Calculated properties

Ti16MnC8As7 (P-6m2) by GGA-PBEsol => formation energy from the elements -0.88 eV/atom
gamma-In$_{2}$Se$_{3}$, (11$\bar{2}$0) face by r²SCAN => surface energy 0.37 J m-2
BiPd$_{8}$ (I4/mmm) by r²SCAN => computed energy band gap 0.00 eV
HfCuNaSe$_{3}$ (Pnma), neutral vacancy on the Se sublattice by r2SCAN+rVV10 => change in total supercell magnetisation on introducing a vacancy 0.00 μ_B
MgLa$_{6}$Si$_{2}$ (Immm) by r²SCAN => mean atomic volume 32.1 A^3/atom
Ti$_{2}$PbCaO$_{6}$ (Amm2) by G0W0 from r2SCAN (with r2SCAN's spin-orbit coupling added) => minimum vertical band gap from one-shot GW with spin-orbit coupling 4.29 eV, computed offset of the smallest direct gap above the band gap in G0W0 with SOC 0.01 eV
Lu$_{2}$O$_{3}$ (Pnma) by r2SCAN+U ΔSCF, scaled to measurement (remark: in a strongly distorted host) => estimated lowest 4f→5d absorption energy of Ce³⁺ 2.50 eV
NbLiO$_{2}$ (P6$_{3}$/mmc) by r²SCAN => incompressibility 167 GPa
Pa2Ir6B (Fm-3m) by r2SCAN+rVV10 => rigidity modulus 73 GPa, tensile modulus 202 GPa
β-VNaO$_{3}$ by HSE => computed minimum direct energy gap 4.75 eV; vs measured: VNaO3 (C2/c): band gap = 3.1 eV (powder, 295 K, diffuse reflectance)
Ni$_{4}$MgO$_{8}$ (Imm2) by r2SCAN+U => formation energy from the elements -1.16 eV/atom
Ru$_{8}$La$_{3}$B$_{6}$ (Fmmm) by GGA-PBEsol => rigidity modulus 75 GPa, tensile modulus 200 GPa
CaGeO3 wollastonite (P-1) by HSE => computed minimum direct energy gap 5.56 eV, crystallographic density D$_{x}$ 3.66 g/cc, energy above the convex hull of competing phases -14 meV atom⁻¹; vs measured: density = 3.75 g/cm³ (wollastonite type)
V$_{2}$SmK$_{2}$RbO$_{8}$ (P$\bar{3}$m1) by r²SCAN => incompressibility 48 GPa
VTi$_{5}$C$_{3}$ (C2/m) by r²SCAN => Wulff-shape surface energy Σγ_hkl A$_{hkl}$/ΣA_hkl 2.17 J m-2, Wulff shape flatness 1, elongation of the equilibrium crystal habit 1.01, sphericity Ψ of the equilibrium particle shape 0.89, energy of formation of a 5 nm nanocrystal -0.453 eV/atom
GaNpGe$_{2}$ (P4/mmm) by r²SCAN => largest local moment 3.40 μ_B, saturation magnetic polarisation J$_{s}$ 0.00 T, abs((N_↑ − N_↓)/(N_↑ + N_↓)) at E$_{F}$ 0.00 %, energy by which FM order is favored over the best competing order -129 meV per magnetic atom
L12 AuCu$_{3}$ (Pm$\bar{3}$m) by r²SCAN => rigidity modulus 52 GPa, tensile modulus 140 GPa; vs measured: AuCu3 (fcc, Fm-3m): Young's modulus = 114.74 GPa (polycrystal)
Na2MgSiO4 (Pc), (011) surface by r²SCAN (remark: may be polar) => surface energy 0.99 J m-2
γ-Sr$_{2}$GeSe$_{4}$ by r2SCAN+rVV10 => mean atomic volume 28.7 A^3/atom; vs measured: volume = 28.70 Å³/atom (diffraction)
Li$_{2}$GeO$_{3}$ (Cmc2$_{1}$) by HSE => mean atomic volume 10.6 A^3/atom; vs measured: volume = 10.66 Å³/atom (diffraction)
Sn$_{2}$La$_{2}$O$_{7}$ (P$\bar{1}$) by HSE => computed minimum direct energy gap 3.92 eV; vs measured: Sn2La2O7 (pyrochlore, Fd-3m): band gap = 4.3 eV
Nb$_{10}$Ba$_{9}$O$_{30}$ (P$\bar{1}$), (100) face by r²SCAN => surface energy 1.39 J m-2
VCuSr$_{2}$O$_{3}$S (P4/nmm) by r²SCAN => mean atomic volume 14.7 A^3/atom
Al$_{2}$Te$_{3}$ (Cc) by r2SCAN+rVV10 => mean atomic volume 31.8 A^3/atom
IrTiSi (Pnma) by RPBE (remark: −3.97 eV on another face) => RPBE adsorption energy of O relative to that of OOH -4.27 eV
hausmannite (Mn$_{3}$O$_{4}$) by r2SCAN+U+rVV10 => largest local moment 4.01 μ_B, saturation magnetic polarisation J$_{s}$ 0.00 T, energy by which FM order is favored over the best competing order -47 meV per magnetic atom; vs measured: ordered moment = 3.05 μB (hausmannite, for Mn, 29 K, octahedral B site), saturation magnetisation = 0.274 T (body-centred tetragonal, 0 K)
Ga$_{16}$In$_{15}$AuSb$_{32}$ (I$\bar{4}$m2) by r2SCAN+rVV10 => magnetic moment per atom 0.00 μ_B/atom
WB$_{26}$N$_{27}$ (Cm) by r²SCAN => incompressibility 121 GPa
ZnCu$_{2}$Hf (Fm$\bar{3}$m), (110) face by r²SCAN => work function 4.27 eV
NiUSb$_{2}$ (P4/nmm) by r2SCAN+rVV10 => surface energy for the energetically favored orientation and termination 0.82 J m-2, work function of the most stable termination of the lowest-energy surface 5.22 eV
RuCaSi (P4/nmm), (001) face by r²SCAN => surface energy 0.44 J m-2
AlK$_{2}$F$_{5}$ (P4/mmm) by r²SCAN => incompressibility 31 GPa